DFT results

| crystal | space group | case | theory | remark | result | expt. |
|---|---|---|---|---|---|---|
| Co3PtGe4 | C2/m | on the lattice of Co3NiGe4 | r2SCAN | - | bulk modulus B<sub>0</sub> 211 GPa | - |
| Sb<sub>2</sub>S<sub>2</sub>Se | R3m | - | r2SCAN+D3(BJ) | - | bulk modulus B<sub>0</sub> 37 GPa | - |
| RuCo2GeSi2 | Amm2 | +2% uniaxial strain along [001] | PBEsol | doubtful: the average over energy may be far from the value at the Fermi level itself, and can even change the other way | average DOS within approximately ±0.2 eV of the Fermi level 0.600 states/eV per atom | - |
| Hf<sub>4</sub>InC<sub>2</sub>As | P-6m2 | - | MACE-MPA-0 (machine-learned potential) | without LO-TO splitting | maximum zone-center phonon frequency (no LO-TO splitting) 437 cm^-1 | - |
| Hf<sub>2</sub>Ti<sub>2</sub>Mn<sub>3</sub>Ir | Pmmm | (100)-plane biaxial strain: +1.6% | PBEsol | - | lattice constant a 3.039 Å; unit-cell parameter b 4.412 Å; unit cell dimension c 8.813 Å; theoretical density 11.38 g cm⁻³; average distance from each atom to its closest neighbor 2.648 Å; minimum distance from Mn to its nearest neighbors 2.607 Å | - |
| La<sub>4</sub>Ge<sub>2</sub>SSe | P2/m | - | r2SCAN | - | lattice constant a 7.548 Å; unit-cell parameter b 4.366 Å; unit cell dimension c 7.570 Å; theoretical density 5.733 g cm⁻³; average distance from each atom to its closest neighbor 3.066 Å | - |
| BaLaPt | P4/nmm | in the unit cell of BaCaPt | SOGGA | - | computed electronic band gap 0.00 eV | - |
| W<sub>3</sub>Au | Pm-3n | uniaxial strain ε = +0.8% along [111] | v2-sregTM | doubtful | average DOS within approximately ±0.2 eV of the Fermi level 0.630 states/eV per atom | - |
| V3Mn4Si | Pmmm | - | SOGGA | doubtful: it includes the strain energy of another functional's geometry | formation enthalpy -0.21 eV per atom | - |
| VAu2 | P6/mmm | - | MACE-MPA-0 (machine-learned potential) | not the ground state | bulk modulus B<sub>0</sub> 124 GPa | - |
| ScRh<sub>2</sub>Ga | Cmcm | - | MACE-MPA-0 (machine-learned potential) | without LO-TO splitting | maximum zone-center phonon frequency (no LO-TO splitting) 224 cm^-1 | - |
| AgCdGaTe<sub>2</sub>Se | Cc | (100)-plane biaxial strain: +1.5% | PBEsol+D3 | doubtful: the gap is so narrow that the bands may be crossed or inverted | computed direct band gap 0.134 eV | - |
| C<sub>6</sub>H<sub>4</sub>ClP<sub>3</sub> | P-1 | - | HISS | - | computed direct band gap 1.380 eV | - |
| Hf<sub>5</sub>ZrSe<sub>3</sub> | R3 | - | PBEsol | - | bulk modulus B<sub>0</sub> 124 GPa | - |
| FeCo<sub>4</sub>Cu<sub>3</sub> | Pmmm | - | PET-OMat-S (machine-learned potential) | - | atomic volume 11.3 Å^3/atom | - |
| MoNb<sub>9</sub> | P4/mmm | - | r2SCAN | - | computed electronic band gap 0.00 eV | - |
| RbCaSbI<sub>6</sub> | P312 | - | PBEsol | without LO-TO splitting | maximum zone-center phonon frequency (no LO-TO splitting) 189 cm^-1 | - |
| Li3AsSSe3 | Amm2 | Cm order with 42% unlike pairs | r2SCAN | - | formation enthalpy -0.71 eV per atom | - |
| MgIn<sub>2</sub>HfN<sub>4</sub> | P2/m | - | r2SCAN | - | electron effective mass m* 0.30 m0 | - |
| CsLiZrF<sub>6</sub> | P312 | (0001)-plane biaxial strain: -1.5% | DSH | - | computed electronic band gap 12.99 eV | - |
| Mg<sub>2</sub>CdZn<sub>2</sub>Se<sub>5</sub> | I-4m2 | - | WC | - | electron effective mass m* 0.13 m0 | - |
| Al<sub>2</sub>Ga<sub>2</sub>N<sub>3</sub>As | P3m1 | - | LDA | - | average DOS within approximately ±0.2 eV of the Fermi level 0.118 states/eV per atom | - |
| Ru<sub>3</sub>Co<sub>2</sub>Ag<sub>5</sub> | R-3m | - | MACE-MPA-0 (machine-learned potential) | - | min. optical phonon freq. at Γ (imag. as negative) 48.62 cm^-1 | - |
| Ti<sub>2</sub>ZrCo<sub>3</sub> | P4/mmm | - | HSE06 | doubtful: it includes the strain energy of another functional's geometry | formation enthalpy -0.10 eV per atom | - |
| PdNiGe<sub>2</sub> | P2<sub>1</sub>/m | - | r2SCAN | - | minimum distance from Pd to its nearest neighbors 2.496 Å; longest Pd bond length in the first coordination shell 2.950 Å | - |
| NaBi2TaO6 | R3 | R3 order with 29% unlike pairs | HSEsol | doubtful: it includes the strain energy of another functional's geometry | energy difference ΔE with respect to the R3 arrangement having 100% dissimilar-atom pairs 44.73 meV atom⁻¹ | - |
| CsMoSO<sub>6</sub> | P312 | - | PBEsol+DMFT | - | largest screened d-shell local moment in the paramagnetic phase 0.856 μ_B; largest equal-time local magnetic moment of any d shell 1.654 μ_B | - |
| C<sub>8</sub>H<sub>20</sub>Cu<sub>2</sub>I<sub>2</sub>N<sub>4</sub>S<sub>4</sub> | P-1 | - | r2SCAN+rVV10 | - | atomic volume 12.0 Å^3/atom | volume 12.75 Å³/atom (296 K, diffraction) |
| CdHgSeTe | R3m | - | PBEsol | without LO-TO splitting | maximum zone-center phonon frequency (no LO-TO splitting) 175 cm^-1 | - |
| rutile SnO<sub>2</sub> | P4<sub>2</sub>/mnm | uniaxial strain ε = +1.6% along [110] | PBEsol | - | atomic volume 12.3 Å^3/atom | unstrained SnO2 (P42/mnm): volume 11.92 Å³/atom (diffraction) |
| SnInScTe4 | - | sheet | HSEsol | - | computed direct band gap 1.132 eV | - |
| Fe<sub>4</sub>Sb<sub>5</sub>O<sub>13</sub> | P-1 | - | r2SCAN | not the ground state | theoretical density 5.385 g cm⁻³; average distance from each atom to its closest neighbor 1.959 Å; lattice constant a 9.266 Å; unit-cell parameter b 9.276 Å; unit cell dimension c 9.420 Å; ⟨d<sub>NN</sub>⟩ (Sb site, 3-fold coordination) 1.976 Å | - |